DFT results

Compound  Symmetry  Case  Method  Remark  Result  experimental value
Cd₅ZnS₄Se₂  Pmm2  -  GGA-PBEsol  -  formation energy -0.63 eV per atom  -
BaNi3  R-3m  -2% uniaxial strain along [0001]  r²SCAN+rVV10  -  volume 18.6 Å³ per atom  -
Sr₂SF₂  I4/mmm  -  MGGAC  -  mean electron effective mass 0.81 electron masses  -
Co-Hf-V compound Co₂HfV  P4/mmm  -  r²SCAN  -  density 10.30 g/cm³; mean distance to the nearest neighbour 2.630 Å; mean distance from V to its 8 nearest neighbours 2.630 Å; mean distance from Hf to its 8 nearest neighbours 2.630 Å  -
LaAg2GeSi  I4mm  +2.4% biaxial strain in the (001) plane  GGA-PBEsol  -  density of states within about 0.2 eV of the Fermi level 0.281 states/eV per atom; energy relative to the unstrained cell 10.12 meV/atom; mean in-plane stress, positive in tension 3.206 GPa  -
beryllium magnesium tin antimonide BeMgSn₂Sb₄  I4̄2m  -  GGA-PBEsol  -  volume 30.8 Å³ per atom  -
cobalt cadmium germanide Co₂CdGe₂  P3̄m1  -  HISS  -  lowest optical phonon at the zone centre (negative if imaginary) 128.7 cm⁻¹  -
B1 CdO  -  under biaxial strain of -1.5% in the (110) plane  mBEEF  -  volume 13.2 Å³ per atom  unstrained CdO (Fm-3m): volume 12.95 Å³/atom (diffraction)
vanadium niobium nitride VNbN₂  Pmm2  -  GGA-PBEsol  -  bulk modulus 339 GPa  -
SnS  I4/m  -  GGA-PBEsol  -  lattice constant a 11.09 Å; lattice constant c 3.727 Å; density 4.373 g/cm³; mean distance to the nearest neighbour 2.572 Å; mean distance from S to its 4 nearest neighbours 2.709 Å  SnS (orthorhombic, Pnma): density 5.22 g/cm³ (298 K)
bismuth indium selenide BiInSe₃  R3m  external pressure of 3 GPa  LDA  -  volume 24.2 Å³ per atom  -
yttrium lutetium bismuth oxide YLuBiO₂  I4mm  -  optPBE-vdW  -  formation energy -2.83 eV per atom  -
calcium bismuth bromide Ca₂BiBr  R3̄m  -  HSE  -  formation energy -1.42 eV per atom  -
nickel indium antimonide Ni₉InSb₂  P3̄m1  -  r²SCAN  -  density of states within about 0.4 eV of the Fermi level 0.658 states/eV per atom; highest zone-centre vibration of the computed cell 265.1 cm⁻¹; energy of mixing from Ni3In and Ni3Sb in the Pm-3m structure -27.49 meV/atom  -
NaIn₃As₂Te₂  P4̄m2  -  HSE  -  calculated smallest direct gap 0.949 eV  -
cesium indium niobium telluride CsIn₂NbTe₄  I4̄2m  -  r²SCAN  -  hole mass (harmonic mean over directions) 0.451 m_e; highest zone-centre vibration of the computed cell 266.4 cm⁻¹  -
Zr-Mo-Ir compound Zr₂Mo₃Ir  R3̄m  +4.5% [112̄0]/[11̄00] shear strain  r²SCAN  -  lowest optical phonon at the zone centre (negative if imaginary) 107.1 cm⁻¹  -
ordered Hf₀.₅Zr₀.₅N  I4₁/amd  -  GGA-PBEsol  without LO-TO splitting  highest zone-center phonon frequency 522 cm⁻¹  -
silver tin antimonide Ag₄SnSb  P4/mmm  under biaxial strain of +0.5% in the (110) plane  PET-MAD-S 1.6 (machine-learned potential)  -  energy relative to the unstrained cell 0.272 meV/atom; mean in-plane stress, positive in tension 0.457 GPa  -
Sc-Zr-In compound ScZrIn  I4mm  -  GGA-PBEsol  -  formation energy -0.32 eV per atom  -
Be₂Mg₂Se₃Te  R3m  [11̄00] axis strained by +2%, remaining dimensions unchanged  r²SCAN  -  energy relative to the unstrained cell 2.346 meV/atom; uniaxial stress, positive in tension 1.563 GPa  -
Al₂InGaAsSb₃  Amm2  in the Al₂InGaPSb₃ lattice  HISS+SOC  -  calculated smallest direct gap 0.186 eV  -
NaCO₃  R3̄c  -  LDA  -  formation energy -1.55 eV per atom  -
MgPtCuPb  F-43m  -  PBEsol+SOC  -  density of states within about 0.2 eV of the Fermi level 0.298 states/eV per atom; mean Fermi velocity 7.996 10⁵ m/s; elastic constant C11 94.03 GPa; elastic constant C12 103.6 GPa; elastic constant C44 33.50 GPa  -
calcium copper antimonide CaCu₄Sb₂  R3̄m  -  SOGGA  -  calculated band gap 0.00 eV  -
ordered PdIn₀.₅Al₀.₅  P4/mmm  -  GGA-PBEsol  -  resistivity times mean free path, ρλ (in the basal plane) 8.594 10⁻¹⁶ Ω m²; resistivity times mean free path, ρλ (along c) 11.69 10⁻¹⁶ Ω m²; Poisson's ratio (Hill average) 0.360; longitudinal speed of sound in a polycrystal 4.712 km/s; transverse speed of sound in a polycrystal 2.206 km/s; elastic Debye temperature 295.9 K  -
strontium magnesium oxide Sr₂Mg₃O₅  Immm  [001] axis strained by +1.6%, remaining dimensions unchanged  HSE  -  calculated band gap 3.29 eV  -
MnMoN2  P63/mmc  -  AM05  not the ground state  volume 9.1 Å³ per atom  -
Cd₅S₂Se₂Te  R3m  -  r²SCAN+D3(BJ)  -  volume 28.1 Å³ per atom  -
ordered K₀.₇₅Rb₀.₂₅F  Cmmm  -  r²SCAN+D4  -  lowest optical phonon at the zone centre (negative if imaginary) 71.99 cm⁻¹; mean electronic relative permittivity 1.970; long-wavelength refractive index (mean over directions) 1.403  -
Ti₃NbC₃N  Amm2  -  SevenNet-l3i5 (machine-learned potential)  -  formation energy -1.03 eV per atom  -
Hg₃SSeTe  P3m1  -  GGA-PBEsol  -  lowest optical phonon at the zone centre (negative if imaginary) 17.53 cm⁻¹  -